Simulation summary

With DFT-PBEsol, we obtain for YPb3 (Pm-3m) a density of 10.62 g/cm³, a mean distance to the nearest neighbour of 3.399 Å, a lattice constant a of 4.807 Å and a mean distance from the Pb site to its 12 nearest neighbours of 3.399 Å. Measurements on it find a = 4.813 Å (experimental value quoted from Havinga et al. 1970).

Calculations on hexagonal zinc(II) selenide with DFT-PBE yield a density of 5.074 g/cm³, a mean distance to the nearest neighbour of 2.483 Å, a lattice constant a of 4.050 Å, a lattice constant c of 6.652 Å and a mean distance from the Se site to its 4 nearest neighbours of 2.485 Å. Measurements on it find a density of 5.266 g/cm³ (wurtzite) and a = 3.996, c = 6.55 Å (wurtzite).

Calculations on Fe3AlH (Pm-3m) (ferromagnetic (111) planes stacked antiferromagnetically) with DFT-PBEsol yield a density of 6.911 g/cm³ and a mean distance to the nearest neighbour of 1.946 Å.

Calculations on GaAl2B3P6 (P3m1) with DFT-r2SCAN yield a density of 2.973 g/cm³, a mean distance to the nearest neighbour of 2.100 Å, a lattice constant a of 3.509 Å and a lattice constant c of 17.91 Å.

Calculations on MnZn6 (Cmmm) with DFT-PBEsol yield a density of 7.350 g/cm³, a mean distance to the nearest neighbour of 2.575 Å, a lattice constant a of 6.585 Å, a lattice constant b of 7.907 Å, a lattice constant c of 3.881 Å and a mean distance from the Zn site to its 11 nearest neighbours of 2.690 Å.

Calculations on Sb2AlAs3 (I-4m2) with DFT-r2SCAN yield a density of 4.825 g/cm³, a mean distance to the nearest neighbour of 2.613 Å, a lattice constant a of 4.026 Å, a lattice constant c of 21.03 Å and a mean distance from the Sb site to its 4 nearest neighbours of 2.789 Å.

With DFT-r2SCAN, we obtain for Ti3Ta2VN6 (Amm2) a density of 9.076 g/cm³, a mean distance to the nearest neighbour of 2.124 Å, a lattice constant a of 5.287 Å, a lattice constant b of 2.924 Å, a lattice constant c of 15.16 Å and a mean distance from the Ta site to its 6 nearest neighbours of 2.165 Å.

With DFT-PBEsol, we obtain for Ga2AlP3 (P6_3mc) a density of 3.549 g/cm³, a mean distance to the nearest neighbour of 2.357 Å, a lattice constant a of 3.842 Å, a lattice constant c of 18.98 Å and a mean distance from the P site to its 4 nearest neighbours of 2.360 Å.

Calculations on Mo3SnTe8 (Pmm2) with rev-vdW-DF2 yield a density of 7.270 g/cm³, a mean distance to the nearest neighbour of 2.780 Å, a lattice constant a of 3.512 Å, a lattice constant b of 15.24 Å, a lattice constant c of 6.091 Å and a mean distance from the Te site to its 3 nearest neighbours of 2.861 Å.

With DFT-r2SCAN, we obtain for In3GaP4 (I-42m) a density of 5.572 g/cm³, a mean distance to the nearest neighbour of 2.526 Å, a lattice constant a of 6.845 Å, a lattice constant c of 6.845 Å and a mean distance from the P site to its 2 nearest neighbours of 2.585 Å.

With DFT-r2SCAN, we obtain for TaWMoN3 (Amm2) a density of 13.37 g/cm³, a mean distance to the nearest neighbour of 2.184 Å, a lattice constant a of 2.878 Å, a lattice constant b of 2.888 Å, a lattice constant c of 15.02 Å and a mean distance from the N site to its 6 nearest neighbours of 2.203 Å.

With PBE+D3(BJ), we obtain for AuGaH4 (Cmmm) (remark: doubtful) a density of 6.827 g/cm³, a mean distance to the nearest neighbour of 1.608 Å, a lattice constant a of 5.509 Å, a lattice constant b of 6.972 Å, a lattice constant c of 3.429 Å and a mean distance from the H site to its first shell of neighbours of 1.751 Å.